Calculations on ordered HgS0.125Se0.875 in P3m1, no. 156 with SevenNet-0 (machine-learned potential) yield a volume per atom of 30.4 Å³ per atom.

With PBEsol, we obtain for PdAg6 in R-3m, no. 166 a volume per atom of 16.4 Å³ per atom.

Calculations on ZrPdSi in Pnma with PBEsol yield a volume per atom of 16.1 Å³ per atom.

Calculations on KC2N2I in C2/m, no. 12 with HSE06 yield a volume per atom of 26.9 Å³ per atom.

Calculations on Se2S in P2_1, no. 4 (-3.6% (001) biaxial strain) with HSE06+D3 yield a volume per atom of 27.8 Å³ per atom.

Calculations on Na2ScH5 in P4/mmm, no. 123 with LDA yield a volume per atom of 14.9 Å³ per atom.

With r2SCAN, we obtain for B2 IrAl (+1.5% uniaxial deformation along [001]) a volume per atom of 13.5 Å³ per atom.

With r2SCAN, we obtain for Sc2SiSe in R-3m, no. 166 a volume per atom of 20.7 Å³ per atom.

When unstrained FeSi2 (Cmce) is measured, the volume is 12.54 Å³/atom (diffraction). Calculations on FeSi2 in Cmce (+1.5% biaxial strain in the (100) plane) with HSE06 yield a volume per atom of 12.3 Å³ per atom.

With PET-OMat-S (machine-learned potential), we obtain for Y3Ag4Al2 in C2/m, no. 12 a volume per atom of 22.0 Å³ per atom.

Calculations on HfRh4In2Si in P4/mmm, no. 123 with HSE06 yield a volume per atom of 15.5 Å³ per atom.

With OFR2, we obtain for YLuAl2O6 in P4/mmm, no. 123 a volume per atom of 9.8 Å³ per atom.

Calculations on ScAl2 in P6/mmm, no. 191 with LDA yield a volume per atom of 17.4 Å³ per atom.

Calculations on RuCu3Al6 in P3m1, no. 156 with PET-OMat-S (machine-learned potential) yield a volume per atom of 15.1 Å³ per atom.

Calculations on PbSn2Se3 in Immm with r2SCANh yield a volume per atom of 28.2 Å³ per atom.

Calculations on In4Al2NAs5 in P3m1, no. 156 (at 4.5 GPa) with r2SCAN yield a volume per atom of 22.9 Å³ per atom.

With PET-OMat-S (machine-learned potential), we obtain for Mg2Cu5O7 in Imm2, no. 44 (remark: doubtful: it relaxed to a cell whose proportions differ from the given one's by over 8%) a volume per atom of 11.8 Å³ per atom.

Calculations on Rb2GeClBr5 in I4mm, no. 107 (+2.4% (001) biaxial strain) with PET-MAD-S 1.6 (machine-learned potential) yield a volume per atom of 32.2 Å³ per atom.

Calculations on Zr4FePdP2 in Pm, no. 6 with PET-OMat-S (machine-learned potential) yield a volume per atom of 17.6 Å³ per atom.

Calculations on HfNiSi3 in Cmmm, no. 65 with r2SCAN+rVV10 yield a volume per atom of 14.6 Å³ per atom.

Calculations on HfMoWN3 in Imm2, no. 44 (at 5 GPa) with PBEsol yield a volume per atom of 10.8 Å³ per atom.

With PBEsol, we obtain for Al6GaP4As3 in R3m, no. 160 a volume per atom of 21.5 Å³ per atom.

Calculations on AlGa6As7 in R3m, no. 160 with HSE06 yield a volume per atom of 22.9 Å³ per atom.

With GAM, we obtain for Zr2Pt6B in Fm-3m, no. 225 a volume per atom of 15.9 Å³ per atom.

With rigid-ion Morse (force field), we obtain for ordered Ge0.5Si0.5O2 in Fdd2, no. 43 (-1.5% uniaxial deformation along [001]) a volume per atom of 15.4 Å³ per atom.

Calculations on In2ZrSe3 in P2_1/m, no. 11 with r2SCAN+rVV10 yield a volume per atom of 27.2 Å³ per atom.

Calculations on PbTi3O7 in P2_1/m, no. 11 (+3% uniaxial deformation along [010]) with r2SCAN yield a volume per atom of 12.3 Å³ per atom.

Calculations on C4Br4S3 in P-1, no. 2 with r2SCAN+D3(BJ) yield a volume per atom of 22.9 Å³ per atom.

With PBEsol, we obtain for In4N2PAs in Pm, no. 6 a volume per atom of 20.3 Å³ per atom.

With HSE06, we obtain for Ba2UCdO6 in Fm-3m a volume per atom of 16.1 Å³ per atom.

With HSE06, we obtain for Mn7Ga2O6 in C2/m, no. 12 a volume per atom of 13.5 Å³ per atom.

Calculations on Au3Ni4Si in P4/mmm, no. 123 (at 9 GPa) with r2SCAN yield a volume per atom of 12.6 Å³ per atom.